Relaxed structures from a DFT study of Ag on Pb's site in Pb2ZrTiO6 (R3m)

They can include metastable forms and reference structures, such as a clean host or a free molecule. Learned potentials proposed many of the starting structures, and made any amorphous part.

A periodic cell (1 Ag, 36 O, 11 Pb, 6 Ti and 6 Zr atoms, charge +1), relaxed in DD-RSH-CAM with forces of up to 0.46 eV/Å left:
60
Lattice="5.7339 -6.621 -4.7477 -2.867 8.2762 -4.7477 5.7339 6.621 4.7477" pbc="T T T"
O 4.273 2.39 -7.709
O 3.03 -0.015 -7.425
Ti 2.809 1.626 -6.191
O 5.672 -1.702 -5.35
O 4.364 0.919 -5.327
O 2.884 3.278 -5.291
O 1.476 5.844 -5.296
O 4.312 5.806 -5.317
O 7.145 5.764 -5.289
Pb 5.707 3.351 -4.762
Pb 2.939 8.096 -4.769
Ag 5.782 -5.274 -4.264
Zr 5.68 0.037 -3.919
Zr 2.817 4.869 -3.871
Zr 8.556 5.065 -3.862
O 4.241 -0.916 -2.888
O 7.169 -0.936 -2.913
O 5.817 1.749 -2.861
O 4.433 4.124 -2.887
O 7.095 4.106 -2.901
O 3 6.676 -2.871
O 7.308 8.981 -2.942
O 4.228 9.079 -2.87
O 1.391 4.037 -2.766
O 1.521 8.987 -2.816
Pb -0.283 6.751 -2.55
Pb 2.61 1.473 -2.484
Pb 8.469 1.551 -2.474
Pb 5.577 6.441 -2.452
Pb 5.751 -2.952 -2.351
Pb 3.012 11.479 -2.375
Ti -0.041 3.45 -1.681
Ti 8.68 -1.674 -1.475
Ti 2.843 -1.644 -1.458
Ti 5.727 3.267 -1.514
Ti 2.823 8.206 -1.493
O 2.935 -0.034 -0.589
O 8.451 -0.023 -0.622
O 1.392 2.348 -0.56
O 10.145 2.315 -0.567
O 7.22 2.522 -0.597
O 5.762 4.959 -0.584
O 4.354 7.472 -0.57
O 2.958 9.892 -0.589
O 4.362 12.352 -0.56
O 4.363 2.497 -0.545
O 1.531 7.402 -0.504
O 7.226 7.464 -0.515
Pb 5.524 9.754 -0.146
Pb 8.517 4.907 -0.005
Pb 2.787 4.958 0.021
Zr 8.545 1.607 0.833
Zr 3.048 1.668 0.845
Zr 5.679 6.557 0.89
O 8.558 3.36 1.841
O 5.81 8.343 1.795
O 2.879 3.385 1.862
O 4.136 5.764 1.875
O 7.279 5.77 1.888
O 4.389 10.643 1.864

A periodic cell (1 Ag, 36 O, 11 Pb, 6 Ti and 6 Zr atoms, net moment 1 μB), relaxed in DD-RSH-CAM:
60
Lattice="5.7339 -6.621 -4.7477 -2.867 8.2762 -4.7477 5.7339 6.621 4.7477" pbc="T T T"
O 4.35 2.349 -7.609
O 3.008 -0.008 -7.453
Ti 2.791 1.634 -6.201
O 5.691 -1.712 -5.332
O 4.345 0.871 -5.305
O 2.899 3.271 -5.279
O 1.474 5.822 -5.32
O 4.314 5.786 -5.332
O 7.14 5.767 -5.293
Pb 5.677 3.352 -4.755
Pb 2.955 8.172 -4.763
Ag 5.788 -5.503 -4.379
Zr 5.683 0.033 -3.904
Zr 2.81 4.901 -3.875
Zr 8.556 5.058 -3.879
O 7.166 -0.961 -2.914
O 4.24 -0.94 -2.893
O 5.784 1.747 -2.861
O 4.421 4.124 -2.889
O 7.109 4.085 -2.908
O 3.004 6.692 -2.88
O 4.216 9.096 -2.902
O 1.371 4.046 -2.817
O 1.538 8.998 -2.843
O 7.232 8.962 -2.828
Pb 2.62 1.554 -2.467
Pb -0.297 6.8 -2.539
Pb 5.781 -3.024 -2.38
Pb 8.513 1.655 -2.432
Pb 5.592 6.485 -2.428
Pb 3.04 11.457 -2.403
Ti -0.043 3.438 -1.634
Ti 8.676 -1.663 -1.479
Ti 2.853 -1.641 -1.47
Ti 5.719 3.263 -1.503
Ti 2.82 8.218 -1.493
O 2.916 -0.033 -0.589
O 8.476 -0.023 -0.608
O 1.447 2.426 -0.605
O 10.068 2.384 -0.622
O 7.196 2.509 -0.598
O 5.757 4.959 -0.583
O 4.357 7.469 -0.583
O 2.959 9.896 -0.6
O 4.367 12.348 -0.566
O 4.365 2.491 -0.537
O 1.522 7.415 -0.514
O 7.236 7.435 -0.493
Pb 5.556 9.795 -0.103
Pb 2.774 4.946 0.025
Pb 8.533 4.927 -0.007
Zr 8.607 1.6 0.857
Zr 2.99 1.659 0.858
Zr 5.684 6.559 0.894
O 8.547 3.361 1.841
O 5.806 8.334 1.816
O 4.386 10.643 1.844
O 2.868 3.384 1.858
O 4.143 5.752 1.875
O 7.269 5.75 1.884

A periodic cell (1 Ag, 36 O, 11 Pb, 6 Ti and 6 Zr atoms, charge -1), relaxed in DD-RSH-CAM:
60
Lattice="5.7339 -6.621 -4.7477 -2.867 8.2762 -4.7477 5.7339 6.621 4.7477" pbc="T T T"
O 4.335 2.384 -7.508
Ti 2.796 1.693 -6.258
O 5.725 -1.7 -5.308
O 4.309 0.802 -5.292
O 2.912 3.284 -5.272
O 1.43 5.8 -5.309
O 4.314 5.775 -5.334
O 7.138 5.797 -5.282
Pb 5.679 3.365 -4.743
Zr 5.685 0.026 -3.864
Zr 2.83 4.965 -3.866
Zr 8.585 5.059 -3.91
O 4.199 -0.916 -2.872
O 7.177 -0.939 -2.891
O 5.734 1.76 -2.871
O 7.156 4.031 -2.917
O 1.366 4.05 -2.859
O 4.419 4.134 -2.884
O 2.994 6.723 -2.883
O 1.541 9.006 -2.886
O 4.242 9.13 -2.932
O 8.716 6.662 -2.787
O 7.272 9.045 -2.784
Pb 8.501 1.909 -2.453
Pb 3.127 11.447 -2.468
Pb 5.918 -3.199 -2.402
Pb 2.655 1.63 -2.429
Pb 5.615 6.598 -2.386
Pb -0.255 6.774 -2.438
Ti 2.908 -1.656 -1.487
Ti 8.684 -1.611 -1.468
Ti -0.014 3.348 -1.485
Ti 5.668 3.282 -1.483
Ti 2.803 8.253 -1.487
O 2.828 -0.028 -0.593
O 1.424 2.477 -0.578
O 4.319 2.493 -0.553
O 7.147 2.5 -0.604
O 10.023 2.491 -0.601
O 5.74 4.964 -0.59
O 4.324 7.458 -0.588
O 2.922 9.9 -0.617
O 4.343 12.356 -0.595
O 8.557 -0.035 -0.541
O 7.206 7.438 -0.536
O 1.47 7.458 -0.538
Ag 0.081 0.042 -0.115
Pb 5.855 0.035 0.021
Pb 8.538 5.01 0.006
Pb 5.672 9.912 0.02
Pb 2.781 4.92 0.055
Zr 2.852 1.608 0.885
Zr 8.748 1.619 0.857
Zr 5.674 6.59 0.888
O 2.784 3.376 1.846
O 8.513 3.391 1.838
O 4.368 10.641 1.845
O 4.172 5.722 1.893
O 7.23 5.754 1.867
O 5.8 8.332 1.871

A periodic cell (1 Ag, 36 O, 11 Pb, 6 Ti and 6 Zr atoms, net moment 1 μB), relaxed in DD-RSH-CAM with forces of up to 0.11 eV/Å left:
60
Lattice="5.7339 -6.621 -4.7477 -2.867 8.2762 -4.7477 5.7339 6.621 4.7477" pbc="T T T"
O 4.3 2.458 -7.542
Ti 2.775 1.622 -6.205
O 5.733 -1.67 -5.334
O 4.315 0.835 -5.322
O 2.931 3.303 -5.316
O 1.394 5.812 -5.287
O 4.291 5.822 -5.346
O 7.132 5.787 -5.305
Pb 3.076 8.21 -4.765
Pb 5.748 3.344 -4.74
Ag -2.58 8.365 -4.679
Zr 5.65 0.024 -3.85
Zr 2.852 4.919 -3.885
Zr 8.597 5.078 -3.884
O 7.173 -0.916 -2.915
O 5.759 1.773 -2.886
O 1.362 4.062 -2.866
O 7.142 4.058 -2.909
O 4.451 4.164 -2.897
O 2.976 6.706 -2.906
O 1.531 9.028 -2.877
O 4.261 9.086 -2.923
O 4.164 -0.866 -2.838
O 8.706 6.728 -2.807
O 7.32 9.053 -2.825
Pb 2.594 1.51 -2.476
Pb 5.96 -3.269 -2.433
Pb 8.514 1.829 -2.426
Pb -0.092 6.61 -2.372
Pb 5.558 6.565 -2.429
Pb 3.08 11.503 -2.43
Ti 2.915 -1.686 -1.485
Ti 8.682 -1.629 -1.486
Ti -0.018 3.303 -1.485
Ti 5.725 3.313 -1.508
Ti 2.821 8.273 -1.501
O 2.738 -0.008 -0.57
O 8.528 -0.013 -0.572
O 1.39 2.471 -0.563
O 4.331 2.511 -0.567
O 7.166 2.534 -0.606
O 10.007 2.515 -0.593
O 5.771 4.973 -0.595
O 1.457 7.436 -0.58
O 4.297 7.435 -0.596
O 2.901 9.9 -0.605
O 4.317 12.347 -0.601
O 7.194 7.468 -0.493
Pb 8.492 4.923 0.008
Pb 2.721 4.983 0.01
Pb 5.663 9.939 0.019
Zr 3.033 1.679 0.776
Zr 8.747 1.601 0.878
Zr 5.646 6.587 0.881
O 4.37 10.689 1.842
O 2.759 3.358 1.852
O 8.513 3.4 1.856
O 4.154 5.703 1.875
O 7.199 5.765 1.86
O 5.772 8.341 1.884

A periodic cell (1 Ag, 36 O, 11 Pb, 6 Ti and 6 Zr atoms, charge -2, net moment 1 μB), relaxed in DD-RSH-CAM:
60
Lattice="5.7339 -6.621 -4.7477 -2.867 8.2762 -4.7477 5.7339 6.621 4.7477" pbc="T T T"
O 4.376 2.363 -7.474
O 1.619 2.483 -7.515
Pb 2.846 4.938 -7.051
Ti 2.837 1.642 -6.23
O 5.717 -1.683 -5.29
O 4.332 0.789 -5.272
O 1.587 5.726 -5.251
O 7.199 5.744 -5.318
O 4.407 5.796 -5.281
O 3.016 3.285 -5.249
Pb 2.968 -1.702 -4.702
Pb 5.624 3.306 -4.722
Pb 2.866 8.252 -4.689
Zr 5.821 -0.026 -3.86
Zr 2.817 4.928 -3.805
Zr 8.564 5.031 -3.844
O 4.278 -0.874 -2.868
O 4.458 4.155 -2.864
O 4.328 9.003 -2.869
O 7.305 -0.896 -2.842
O 5.66 1.726 -2.847
O 1.362 4.041 -2.793
O 7.129 4.027 -2.847
O 2.968 6.706 -2.84
O 1.63 9.091 -2.848
O 8.694 6.673 -2.742
Pb 8.739 1.721 -2.371
Pb 5.571 6.582 -2.391
Pb -0.236 6.652 -2.396
Pb 2.862 11.55 -2.359
Pb 3.07 1.531 -2.348
Ti 2.864 -1.696 -1.508
Ti 8.633 -1.655 -1.47
Ti 5.814 3.306 -1.464
Ti 2.854 8.262 -1.461
Ti 0.087 3.287 -1.444
O 8.707 -0.018 -0.577
O 7.178 2.46 -0.554
O 10.029 2.518 -0.581
O 4.341 2.563 -0.553
O 5.764 4.972 -0.564
O 4.323 7.434 -0.568
O 2.971 9.899 -0.559
O 3.039 0.102 -0.511
O 1.41 2.471 -0.484
O 1.478 7.476 -0.534
O 7.208 7.49 -0.513
O 4.308 12.357 -0.523
Ag 0.091 0.008 -0.075
Pb 5.609 9.973 0.041
Pb 3.003 4.882 0.068
Zr 2.857 1.595 0.917
Zr 8.718 1.577 0.9
Zr 5.799 6.636 0.905
O 8.694 3.351 1.837
O 2.954 3.404 1.88
O 4.285 5.712 1.867
O 7.274 5.798 1.893
O 5.655 8.374 1.914
O 4.38 10.725 1.861

A periodic cell (36 O, 12 Pb, 6 Ti and 6 Zr atoms), relaxed in DD-RSH-CAM:
60
Lattice="5.7339 -6.621 -4.7477 -2.867 8.2762 -4.7477 5.7339 6.621 4.7477" pbc="T T T"
O 4.265 2.407 -7.636
Ti 2.822 1.688 -6.227
O 5.727 -1.666 -5.326
O 4.303 0.833 -5.337
O 2.9 3.302 -5.309
O 1.43 5.819 -5.313
O 4.309 5.796 -5.334
O 7.141 5.809 -5.293
Pb 5.699 3.36 -4.732
Pb -2.808 8.296 -4.723
Pb 2.948 8.293 -4.734
Zr 5.691 0.033 -3.86
Zr 2.839 4.974 -3.863
Zr 8.592 4.984 -3.886
O 4.2 -0.897 -2.88
O 7.187 -0.906 -2.89
O 5.729 1.768 -2.872
O 7.131 4.049 -2.892
O 1.368 4.07 -2.867
O 4.416 4.14 -2.887
O 2.954 6.729 -2.88
O 8.679 6.711 -2.884
O 1.519 9.022 -2.872
O 7.281 9.047 -2.871
O 4.223 9.113 -2.904
Pb 5.875 -3.2 -2.409
Pb 2.682 1.637 -2.425
Pb 8.523 1.795 -2.411
Pb 5.626 6.598 -2.402
Pb -0.139 6.717 -2.417
Ti 2.907 -1.645 -1.487
Ti 8.65 -1.626 -1.474
Ti 5.686 3.301 -1.488
Ti -0.021 3.354 -1.487
Ti 2.824 8.271 -1.49
O 2.832 -0.004 -0.594
O 8.568 -0.013 -0.562
O 1.408 2.479 -0.581
O 4.315 2.508 -0.556
O 7.151 2.494 -0.591
O 10.027 2.494 -0.594
O 5.744 4.974 -0.594
O 1.46 7.456 -0.559
O 4.311 7.469 -0.592
O 7.2 7.464 -0.566
O 2.904 9.929 -0.601
O 4.317 12.414 -0.594
Pb 2.788 4.967 0.032
Pb 8.537 5.004 0.008
Pb 5.704 9.909 0.016
Zr 2.905 1.664 0.878
Zr 8.655 1.663 0.876
Zr 5.676 6.604 0.881
O 5.783 8.361 1.85
O 2.795 3.401 1.862
O 8.518 3.415 1.86
O 4.174 5.735 1.877
O 7.234 5.778 1.853
O 4.382 10.68 1.854
Pb 5.911 3.258 2.322

A periodic cell (1 Ag, 36 O, 11 Pb, 6 Ti and 6 Zr atoms, charge -1), relaxed in DD-RSH-CAM with forces of up to 0.13 eV/Å left:
60
Lattice="5.7339 -6.621 -4.7477 -2.867 8.2762 -4.7477 5.7339 6.621 4.7477" pbc="T T T"
O 4.292 2.406 -7.521
Pb 2.855 4.965 -7.108
Ti 2.827 1.667 -6.275
O 5.72 -1.684 -5.331
O 4.307 0.816 -5.3
O 2.89 3.312 -5.32
O 1.429 5.787 -5.335
O 4.326 5.801 -5.338
O 7.169 5.78 -5.346
Pb 2.881 -1.655 -4.738
Pb 5.701 3.319 -4.739
Pb 2.89 8.305 -4.711
Zr 5.736 -0.003 -3.869
Zr 2.839 4.963 -3.855
Zr 8.575 5.034 -3.866
O 4.226 -0.879 -2.881
O 7.266 -0.891 -2.894
O 5.731 1.749 -2.888
O 1.352 4.058 -2.877
O 4.384 4.096 -2.895
O 7.094 4.071 -2.904
O 2.922 6.72 -2.891
O 1.536 9.046 -2.906
O 4.253 9.044 -2.908
O 8.656 6.675 -2.785
O 7.26 9.069 -2.793
Pb 2.879 1.659 -2.389
Pb 8.617 1.727 -2.391
Pb 5.663 6.644 -2.377
Pb -0.163 6.697 -2.397
Ti 2.848 -1.654 -1.494
Ti 8.609 -1.628 -1.49
Ti 0.013 3.305 -1.485
Ti 5.74 3.301 -1.495
Ti 2.837 8.275 -1.489
O 2.87 -0.006 -0.599
O 8.608 0 -0.597
O 1.439 2.492 -0.582
O 4.319 2.481 -0.602
O 7.169 2.492 -0.596
O 10.032 2.498 -0.6
O 5.733 4.962 -0.598
O 7.183 7.448 -0.553
O 1.447 7.463 -0.58
O 4.3 7.451 -0.585
O 2.877 9.918 -0.613
O 4.327 12.388 -0.589
Pb 2.869 4.933 0.035
Pb 5.686 9.944 0.028
Zr 2.813 1.611 0.89
Zr 8.672 1.628 0.893
Zr 5.746 6.616 0.889
O 2.886 3.392 1.84
O 8.64 3.405 1.848
O 4.366 10.694 1.837
O 4.239 5.715 1.864
O 7.253 5.721 1.872
O 5.722 8.352 1.879
Pb 5.704 3.3 2.348
Ag 5.742 6.612 4.653
